{"compound": "rhombohedral Mg₅ZnO₆", "space_group": "R32", "system": "(0001)-plane biaxial strain: +0.5%", "method": "OFR2", "atomic volume [Å³ per atom]": 11.1}
{"compound": "WZ InP", "system": "(101̄0)-plane biaxial strain: -3%", "method": "GGA-PBEsol", "elastic strain energy [meV per atom]": 18.82, "average of the two in-plane principal stresses (tension taken as positive) [GPa]": -3.933}
{"compound": "chalcopyrite CuGaS₂", "method": "GGA-PBEsol", "lowest optical phonon frequency at Γ (imaginary shown as negative) [cm^-1]": 83.63, "orientation-averaged phonon thermal conductivity at 300 K [W/mK]": 14.68, "κL (⊥ c, 300 K) [W/mK]": 14.28, "phonon thermal conductivity along the c-axis at 300 K [W/mK]": 15.47, "average κL at 300 K (isotopically pure) [W/mK]": 14.82, "observed": "thermal conductivity 9.3 W/(m K) (295 K)"}
{"compound": "hexagonal SrZnSi", "space_group": "P6₃/mmc", "system": "constrained to the BaZnSi lattice", "method": "r²SCAN", "mean nearest-neighbour distance [Å]": 2.847, "⟨d⟩ from the Sr site to its 12 NNs [Å]": 3.516}
{"compound": "tetragonal VW", "space_group": "P4/nmm", "method": "PBEsol+DMFT", "largest lasting magnetic moment of any d shell in the paramagnetic regime [μB]": 0.179, "max. instantaneous d moment [μB]": 1.841, "quasiparticle mass enhancement 1/Z": 1.174}
{"compound": "orthorhombic RuNiCuAl₃", "space_group": "Amm2", "method": "GGA-PBEsol", "calculated energy band gap [eV]": 0.00}
{"compound": "cubic Cs₂NaCdF₆", "space_group": "Fm3̄m", "system": "(001)-plane biaxial strain: +1.2%", "method": "HSE", "lowest optical phonon frequency at Γ (imaginary shown as negative) [cm^-1]": 66.54}
{"compound": "tetragonal TiGe", "space_group": "P4/mmm", "method": "GGA-PBEsol", "atomic volume [Å³ per atom]": 15.3}
{"compound": "La6GaFeO2", "space_group": "Fm-3m", "method": "r²SCAN", "remark": "not the ground state; doubtful: the result may have an error that comes from the set-up or the analysis", "highest phonon frequency at q = 0 for the cell used in the calculation [cm^-1]": 358.6}
{"compound": "monoclinic SrAl₄S₇", "space_group": "C2/c", "system": "uniaxially strained by -1% along [010]", "method": "GGA-PBEsol", "lowest optical phonon frequency at Γ (imaginary shown as negative) [cm^-1]": 29.44, "average electronic part of the relative permittivity": 4.665, "polarization-averaged long-wavelength refractive index": 2.160}
{"compound": "Na2AgPoF", "space_group": "P4/mmm", "method": "PBEsol+SOC", "N(E) within ~0.4 eV of EF [states/eV per atom]": 0.107}
{"compound": "orthorhombic CaPtGe", "space_group": "Imm2", "system": "under 4.5 GPa pressure", "method": "GGA-PBEsol", "N(E) within ~0.2 eV of EF [states/eV per atom]": 0.356}